First-principles data

When CrNbCSi [R3m] (-2.4% biaxial strain in the (0001) plane, other dimensions held) is calculated with PBE, the density of states within about 0.2 eV of the Fermi level is 0.906 states/eV per atom, the mean Fermi velocity is 2.704 10⁵ m/s, the spin polarisation near the Fermi level is -9.80 % and the largest spin moment on one atom is 0.222 μB. When La$_{2}$TiBiO$_{6}$ [P4/mmm] is calculated with PBEsol, the computed band gap is 0.00 eV. When LiBaGaP2 [I-4m2] (+2% uniaxial strain along [001]) is calculated with PBEsol, the volume is 20.9 Å³/atom. When Ba3WO6 [Fm-3m] is calculated with vdW-DF, the volume is 18.4 Å³/atom. We ran PBEsol on Si4GeSn3 [Cmm2] and found that its formation energy is 0.12 eV/atom. When K$_{2}$ZrMoO$_{6}$ [P4/mmm] (at 8 GPa) is calculated with PBEsol, the volume is 12.6 Å³/atom. We ran PBE on AuAg$_{2}$Sn$_{3}$ [Fmm2] (-3% uniaxial strain along [100], other dimensions held) and found that its computed band gap is 0.00 eV. When PbGeCTe [R3m] is calculated with LDA, the density of states within about 0.2 eV of the Fermi level is 0.242 states/eV per atom. We ran PBE on B$_{4}$P$_{2}$AsSb [R3m] and found that its volume is 13.9 Å³/atom. When Ba5Si3 [I4/mcm] is calculated with MS2 (remark: doubtful: it includes the strain energy of another functional's geometry), the formation energy is -0.33 eV/atom. When Ba5Si3 (P4/ncc) is measured, the formation enthalpy is -339 kJ/mol (give or take 0.054, by Knudsen effusion). We ran PBEsol on BaSrTi$_{2}$O$_{6}$ [Amm2] (on the lattice of BaSrHf2O6) and found that its hole mass (harmonic mean over directions) is 1.388 m_e. When γ-Si3N4 [Fd-3m] is calculated with HSE06, the computed band gap is 4.67 eV. As measured, it has a band gap of 5.05 eV (γ, spinel). When LiLaZnAs$_{2}$ [Pmmm] (at 5 GPa) is calculated with AM05 (remark: doubtful), the density of states within about 0.2 eV of the Fermi level is 0.293 states/eV per atom. When hexagonal WNbTe4 [P-6m2] is calculated with rev-vdW-DF2, the volume is 26.0 Å³/atom. When HfSnO$_{4}$ [P2$_{1}$/c] is calculated with r2SCAN, the density is 8.128 g/cm³, the mean distance to the nearest neighbour is 2.064 Å, the lattice constant a is 5.777 Å, the lattice constant b is 4.790 Å, the lattice constant c is 5.763 Å and the β of the conventional cell is 112.2 °. We ran PBE on ZnNi2O4 [Fd-3m] (+1.2% biaxial strain in the (111) plane) and found that its density of states within about 0.4 eV of the Fermi level is 0.517 states/eV per atom, its largest spin moment on one atom is 0.888 μB, its energy relative to the unstrained cell is 2.387 meV/atom and its mean in-plane stress, positive in tension is 3.378 GPa. We ran PBEsol on CaPd$_{2}$As$_{2}$ [I4/mmm] (-4.5% biaxial strain in the (001) plane) (remark: doubtful) and found that its energy relative to the unstrained cell is 28.53 meV/atom. When PdCu7In4 [P-3m1] (-0.5% uniaxial strain along [11-20]) is calculated with WC, the computed band gap is 0.00 eV. We ran PET-OMat-S (machine-learned potential) on Sn$_{3}$Ge$_{3}$N$_{8}$ [R3] (remark: without LO-TO splitting) and found that its highest zone-center phonon is 780 cm-1. We ran PET-OMAD-S (machine-learned potential) on MgCd$_{2}$ZnTe$_{4}$ [Cm] (-1% biaxial strain in the (001) plane) and found that its energy relative to the unstrained cell is 1.068 meV/atom and its mean in-plane stress, positive in tension is -0.532 GPa. When γ-H$_{2}$CdO$_{2}$ is calculated with PBE+D3(BJ), the formation energy is -1.09 eV/atom. In the lab, H2CdO2 (hexagonal, P-3m1) shows a formation enthalpy of -561 kJ/mol (298 K). We ran r2SCAN on Sr$_{3}$Sb$_{4}$ [Fdd2] and found that its density is 5.039 g/cm³, its mean distance to the nearest neighbour is 3.096 Å, its lattice constant a is 16.12 Å, its lattice constant b is 19.14 Å, its lattice constant c is 6.407 Å and its mean distance from the Sb site to its first shell of neighbours is 2.891 Å. We ran PBE on KLaTi2O6 [P4/mmm] and found that its volume is 12.2 Å³/atom. When Ca4SnPbO8 [P2/m] is calculated with PBE (remark: doubtful), the hole mass (harmonic mean over directions) is 2.483 m_e. When BaSrZr$_{2}$S$_{6}$ [P-6m2] (on the lattice of BaSrTi2S6) is calculated with LDA, the density of states within about 0.2 eV of the Fermi level is 0.207 states/eV per atom. We ran PBEsol on ScCoBC [P4mm] and found that its density of states within about 0.2 eV of the Fermi level is 0.579 states/eV per atom. When NbMo$_{3}$N$_{4}$ [P-6m2] is calculated with PET-OMat-S (machine-learned potential), the lowest optical phonon at the zone centre (negative if imaginary) is 118.8 cm⁻¹. When hexagonal ReB2 [P63/mmc] (-1% uniaxial strain along [1-100]) is calculated with r2SCAN, the density of states within about 0.2 eV of the Fermi level is 0.199 states/eV per atom, the energy relative to the unstrained cell is 1.928 meV/atom and the uniaxial stress, positive in tension is -6.629 GPa. We ran PET-MAD-S 1.6 (machine-learned potential) on HfNb$_{3}$Si$_{8}$ [C222] and found that its bulk modulus is 152 GPa. We ran PBE on AuAgCo2In2 [P-6m2] (remark: not the ground state) and found that its density is 10.45 g/cm³, its mean distance to the nearest neighbour is 2.624 Å, its lattice constant a is 4.627 Å, its lattice constant c is 5.588 Å and its mean distance from the Co site to its 14 nearest neighbours is 2.985 Å. We ran PBE on ZrSi$_{3}$O$_{8}$ [C2/m] and found that its hole mass (harmonic mean over directions) is 1.621 m_e. We ran r2SCAN+D4 on Mg$_{14}$InSb [P-6m2] and found that its density of states within about 0.4 eV of the Fermi level is 0.375 states/eV per atom.